DFT results

Within BEEF-vdW, the neutral point defect V_Zr (site 3 of 8) in C3 N5 Zr8 (Cm) (48-atom cell, from the pure elements) (remark: doubtful: it includes the strain energy of another functional's geometry) is found to have a formation energy of 5.1 eV.
Within vdW-DF3-opt2, the (110) surface of Ag4Zn (C2/m) (10.2 Å film) is found to have an E_vac − E_F of 4.5 eV.
Co1 Mn3 (I4/mmm) was studied in DFT (LDA), where its density of states N(E) averaged over approximately E_F ± 0.2 eV equals 1.498 states/eV per atom and its largest on-site spin moment equals 0.000 μ_B.
Ba2 O2 Se1 Te1 Zn2(11-20) (P3m1) (8.4 Å film) was studied in DFT-PBEsol, where its E_vac − E_VBM equals 4.3 eV.
Within DFT-r2SCAN, ordered YSc2PAs1.5Sb0.5 (Cm) is found to have an average distance between Sc and its 6 nearest neighbours of 2.780 Å and an average distance between Y and its 6 nearest neighbours of 2.878 Å.
Within DFT-r2SCAN, Ag1 Ca2 N1(001) (Cmcm) (7.3 Å film) is found to have a surface energy γ of 0.7 J/m^2.
A film, in (100) orientation, of Al1 Mo1 (about 8 Å thick, with Si for the outermost Al) was studied in vdW-DF-cx, where its density of states N(E) averaged over approximately E_F ± 0.2 eV equals 0.747 states/eV per atom.
Within r2SCAN+D3(BJ), a sheet of CdCl2 (R-3m) (5 layers) is found to have a cleaving energy of 0.2 J/m^2.
Within DFT-PBEsol, Au2 Ge2 Sr1 (P4/nmm) is found to have a V/N of 21 Å³ per atom. Experiment gives Au2 Ge2 Sr1 (I4/mmm) a volume of 21.05 Å³/atom (diffraction).
Within DFT-HSE06, Cr1 Hf1 N3 Ti1 (P3m1) (remark: not the ground state) is found to have a density of states N(E) averaged over approximately E_F ± 0.2 eV of 0.222 states/eV per atom, an electron spin polarization in an energy window around E_F of -14.77 % and a largest on-site spin moment of 2.338 μ_B.
Within r2SCAN+SOC, Ag1 Au2 Cu2 Pd2 (C2/m) is found to have a density of states N(E) averaged over approximately E_F ± 0.2 eV of 0.283 states/eV per atom.
Within DFT-HSE06, the point defect Zn_Co (5-fold site) in Co2 Ge2 Y1 (Cmme) (1 in 12) is found to have a substitution energy E_sub of -0.2 eV.